First-principles data

We ran PBE on MgGa<sub>2</sub>As<sub>2</sub> (magnesium gallium arsenide) [R-3m] and found that its K<sub>0</sub> is 56 GPa. When NaCl-type cadmium telluride is calculated with PBE, the K<sub>0</sub> is 47 GPa. When it is measured, the bulk modulus is 68.7 GPa (6-coordinate, high-pressure phase). When YInAl<sub>2</sub>O<sub>6</sub> (yttrium indium aluminum oxide) [R32] is calculated with PBE, the formation energy is -2.74 eV/atom. We ran HSE06@PBE on Sr<sub>3</sub>PSb [Pmm2] and found that its calculated smallest direct gap is 0.809 eV. We ran rev-vdW-DF2 on GaBNAs [P3m1] and found that its a-axis length is 2.655 Å, its unit-cell edge length c is 9.322 Å, its mass density is 4.946 g/cm³, its mean distance to the closest neighbouring atom is 2.094 Å, its shortest bond length from Ga to its first coordination sphere is 2.655 Å and its first-shell Ga bond distance (max.) is 2.906 Å. We ran LDA on CdGeN2 [R3m] (at 12 GPa) (remark: doubtful) and found that its near-Fermi-level density of states (DOS, window half-width ≈ 0.2 eV) is 0.080 states/eV per atom. We ran optB88-vdW on Ti<sub>3</sub>MoSi<sub>8</sub> (titanium molybdenum silicide) [P2/m] and found that its cell volume per atom is 14.5 Å³ per atom. We ran PBEsol on cubic hafnium oxide [Fm-3m] and found that its Voigt–Reuss–Hill shear modulus is 120.7 GPa, its aggregate Young's modulus Y (VRH) is 315.4 GPa, its elastic stiffness coefficient c<sub>11</sub> is 596.0 GPa, its elastic stiffness coefficient c<sub>12</sub> is 110.5 GPa and its elastic stiffness coefficient c<sub>44</sub> is 72.47 GPa. In experiments on HfO2 (P21/c), the shear modulus is 109.2 GPa (powder, sonic resonance at room temperature). In experiments on HfO2 (monoclinic, P21/c), the Young's modulus is 240 GPa (298 K). When a sheet of GeBi<sub>2</sub>Te<sub>4</sub> is calculated with HSE06, the calculated smallest direct gap is 0.900 eV. We ran r2SCAN on FeRuVO<sub>6</sub> (iron ruthenium vanadium oxide) [P4<sub>2</sub>nm] and found that its calculated lowest unoccupied minus highest occupied band energy on the Brillouin-zone sampling grid (can exceed the band gap, 0 if smaller than 0.1 eV) is 0.00 eV. When NiPt intermetallic [P3m1] ((11-20) biaxial strain, ε = -1.6%) is calculated with PBE, the cell volume per atom is 13.4 Å³ per atom. We ran LAK on ordered Li<sub>2</sub>Zr<sub>0.5</sub>Ti<sub>0.5</sub>SiO<sub>5</sub> [P4mm] ((001) biaxial strain, ε = -1.2%) and found that its calculated smallest direct gap is 4.100 eV.